1. tetragonal LaNi$_2$As$_2$ (I4/mmm): PBE formation enthalpy -0.8 eV atom⁻¹
2. cubic gold (Fm-3m): LAK elastic stiffness constant C$_{44}$ 15.94 GPa, isotropic Poisson ratio (VRH) 0.444, v$_L$ (polycrystal) 2.611 km s⁻¹, v$_t$ (polycrystal) 0.831 km s⁻¹, Debye temperature (elastic) 105.1 K; vs experiment: C44 42 GPa (fcc, 298 K), Poisson's ratio 0.42, longitudinal speed of sound 3.281 km/s (298 K), transverse speed of sound 1200 m/s (293 K, hard-drawn), Debye temperature 165 K (fcc)
3. Al2NP (R-3m), +1.5% uniaxial strain along [1-100]: PET-OMat-S (machine-learned potential) energy difference ΔE with respect to the unstrained lattice 0.681 meV atom⁻¹, σ$_{uniaxial}$ (tensile > 0) 0.641 GPa
4. cubic Li$_7$AgO$_4$ (P-43m): PBE formation enthalpy -1.5 eV atom⁻¹
5. tungsten ditelluride, atomically thin sheet, biaxially strained in plane by -0.75%: SevenNet-0 (machine-learned potential) energy difference ΔE with respect to the unstrained lattice 0.888 meV atom⁻¹, mean in-plane stress (σ$_{xx}$ + σ$_{yy}$)/2 (negative in compression) -0.532 N/m
6. orthorhombic Sr$_{10}$Ge$_3$Si$_3$ (F222), (100) plane strained biaxially by +3%, remaining dimensions unchanged: PBEsol energy difference ΔE with respect to the unstrained lattice 13.31 meV atom⁻¹, half-trace of the in-plane stress tensor (compression negative) 2.161 GPa
7. CdGeSi2O7 (C2, no. 5): revPBE cell volume per atom 12 Å^3/atom
8. YTaC2 (R-3m): PBEsol Debye temperature (elastic) 580.0 K